We ran PBE on AlGa3O6 in Cm (+1% uniaxial strain along [001]) and found that its directional harmonic mean hole mass ⟨1/mh*⟩⁻¹ is 3.572 m₀, its total energy per atom referenced to zero strain is 0.692 meV atom⁻¹ and its uniaxial stress σ (positive in tension) is 2.255 GPa. When CuPt-ordered In2PAs in R3m (+1% biaxial strain in the (0001) plane) is calculated with PET-OMat-S (machine-learned potential), the total energy per atom referenced to zero strain is 2.063 meV atom⁻¹ and the mean in-plane stress (negative in compression) is 1.142 GPa. We ran PET-OMAD-S+D3(BJ) (machine-learned potential) on YInN2 in R-3m (remark: without LO-TO splitting) and found that its highest phonon wavenumber at q = 0 (without LO–TO splitting) is 565 cm⁻¹. When Mo3Mn3IrAu in Pm is calculated with PBEsol, the N(E) within ~0.2 eV of EF is 1.060 states/eV per atom. When Sn3SSeTe in P3m1 is calculated with LDA (remark: without LO-TO splitting), the highest phonon wavenumber at q = 0 (without LO–TO splitting) is 200 cm⁻¹. When W2MoReS8 in P-6m2 is calculated with r2SCAN+rVV10, the N(E) within ~0.4 eV of EF is 0.291 states/eV per atom. When InGaAs2 in P3m1 is calculated with LDA (remark: doubtful), the G_Hill is 32.72 GPa, the Hill Young's modulus EH is 83.91 GPa, the elastic constant C11 is 108.4 GPa, the elastic constant C12 is 46.86 GPa, the elastic constant C13 is 32.72 GPa and the elastic constant C33 is 138.0 GPa. When YSc2In3N6 in C2/m (+1.5% biaxial strain in the (010) plane) is calculated with PBEsol, the lattice parameter along the a axis is 14.54 Å, the b is 3.269 Å, the c-axis length is 6.556 Å, the density is 6.664 g/cm3, the mean nearest-neighbour distance is 2.282 Å and the shortest Y nearest-neighbour distance is 2.334 Å. We ran PBE on Sr2NbZrO6 in P4/mmm (at 12 GPa) and found that its calculated band gap is 0.0 eV. When TiSi4C5 in R3m (at 4 GPa) is calculated with LDA, the directional harmonic mean hole mass ⟨1/mh*⟩⁻¹ is 0.767 m₀. We ran PBE on Ga4Al2P3Sb3 in Pmm2 and found that its volume is 25 Å^3/atom. We ran r²SCAN on LiNiP2O7 in C2 (+0.8% biaxial strain in the (100) plane) and found that its lattice parameter along the a axis is 6.545 Å, its b is 7.960 Å, its c-axis length is 4.474 Å, its density is 3.567 g/cm3, its mean nearest-neighbour distance is 1.602 Å and its shortest Ni nearest-neighbour distance is 1.890 Å. When antifluorite Ir2P is calculated with PET-OMat-S (machine-learned potential), the volume is 15 Å^3/atom. Measurements on it find a volume of 14.19 Å³/atom (diffraction). When Ga2Al3P2As3 in Cm is calculated with PET-OMat-S (machine-learned potential), the volume is 22 Å^3/atom. We ran PET-OMAD-S (machine-learned potential) on a 2D sheet of SnPt4Se10 (+2% biaxial strain in its plane) and found that its total energy per atom referenced to zero strain is 7.181 meV atom⁻¹ and its mean normal membrane stress (tension positive) is 1.403 N/m. We ran PBEsol on β-MnO2 in P42/mnm (+2.4% biaxial strain in the (001) plane, other dimensions held) and found that its density of states at the Fermi level is 0.239 states/eV per atom and its mean in-plane stress (negative in compression) is 11.84 GPa. We ran GW (G₀W₀@LDA) on zinc-blende AlAs in F-43m and found that its calculated Eg^dir is 2.567 eV. As measured, it has a smallest direct gap of 2.95 eV (cubic). When LiCo11O17 in R3m is calculated with PBE+U, the enthalpy of formation is -1.3 eV/atom. When TaWMo2S8 in Imm2 is calculated with optB88-vdW, the N(E) within ~0.4 eV of EF is 0.215 states/eV per atom. We ran PBE0 on Ge3Si5 in Pmm2 (+3% biaxial strain in the (001) plane, other dimensions held) (remark: doubtful: the step to a band edge, which was taken from another method's bands, may not hold here) and found that its calculated Eg^dir is 1.606 eV. We ran r²SCAN on IrTe2 in C2/m (+2% biaxial strain in the (001) plane, other dimensions held) and found that its mean nearest-neighbour distance is 2.677 Å, its shortest Te nearest-neighbour distance is 2.659 Å and its distance from Te to its farthest first-shell neighbor is 3.010 Å. When BiNb2SbS4 in P-3m1 (+0.5% biaxial strain in the (0001) plane) is calculated with PBEsol, the N(E) within ~0.2 eV of EF is 0.236 states/eV per atom. When cubic Na2S is calculated with PBE+D3(BJ), the volume is 22 Å^3/atom. Experiment gives it a volume of 23.39 Å³/atom (diffraction). We ran GW (G₀W₀@PBE) on cubic Li3Bi and found that its calculated Eg^dir is 1.681 eV.